Calculated properties

Q: What does DFT-PBEsol give for FeB-type hafnium monosilicide (at 7.5 gigapascals)?
A: The volume is 16 Å³/atom.
Measurements on HfSi (Pnma) at ambient pressure find a volume of 16.97 Å³/atom (diffraction).

Task: estimate the rVV10 result for WReTeSe3 (space group Pmn21).
Answer: volume 23 Å³/atom

Q: What does hybrid DFT (HSE06) give for ordered Ga0.75Al0.25P0.25Sb0.75 (space group Amm2)?
A: The volume is 27 Å³/atom.

Q: What does PET-OMat-S (machine-learned potential) give for the tantalum gallium carbide Ta2GaC (space group R3m)?
A: The volume is 14 Å³/atom.